Simulation summary

According to GGA-PBEsol, tetragonal Ti5FeZn4 [P4/mmm] has a density ρ of 6.416 g/cm³, an avg. NN distance rNN of 2.643 angstrom, an a of 2.986 angstrom and a mean first-shell distance ⟨R⟩ for the Ti site of 2.742 angstrom.

At the r2SCAN+D3(BJ) level, trigonal Li2TeCl6 [P-31m] shows a calculated bandgap energy of 2.93 eV.

At the GGA-PBEsol level, trigonal Rb2Zn2PAs [P3m1] shows a heat of formation of -0.32 eV per atom.

According to GGA-PBEsol, In2Ga3AlAs6 [P1] has a heat of formation of -0.28 eV per atom.

At the DFT-LDA level, Sr2TeBr2 [R-3m] shows a cell volume per atom of 34.2 A^3/atom.

At the GGA-PBEsol level, cubic PdTe (palladium monotelluride) [Fm-3m] shows a cell volume per atom of 20.9 A^3/atom. Measurements on PdTe (P63/mmc) find a volume of 21.17 Å³/atom (diffraction).

According to MACE-MPA-0 (machine-learned potential), tetragonal Mn7Ru [I4/mmm] (remark: not the ground state) has a cell volume per atom of 11.7 A^3/atom.

According to HSE06+D3(BJ), triclinic C22H10Cl4N2 [P-1] has a cell volume per atom of 12.3 A^3/atom. In the lab, it shows a volume of 12.57 Å³/atom (174 K, diffraction).

At the PET-OMat-S (machine-learned potential) level, MnCo2B4 [Immm] shows a compression modulus of 278 GPa.

At the PET-OMat-S (machine-learned potential) level, monoclinic InPd4BiSb2 [Cm] (Cm atomic arrangement) shows a cell volume per atom of 21.5 A^3/atom.

At the HSE06+D3(BJ) level, C8H9N3O2S2 [P-1] shows a cell volume per atom of 10.1 A^3/atom. As measured, it has a volume of 10.53 Å³/atom (293 K, diffraction).

At the GGA-PBEsol level, Pt5CdSi [P4/mmm] shows a cell volume per atom of 15.6 A^3/atom.

At the DFT-LDA level, monoclinic Mg2MnIBr5 [Cm] (ferromagnetic) shows a maximum atom-resolved spin moment of 4.249 μB.

At the r2SCAN meta-GGA level, hexagonal Sb3Te4 [P63/m] shows a heat of formation of 0.06 eV per atom.

According to HSE06@PBE, LuHfNO2 [Imma] (at 2.5 GPa) has a calculated direct band gap of 1.876 eV.

According to r2SCAN+rVV10, rhombohedral PbGe8C [R3m] has a calculated bandgap energy of 0.00 eV.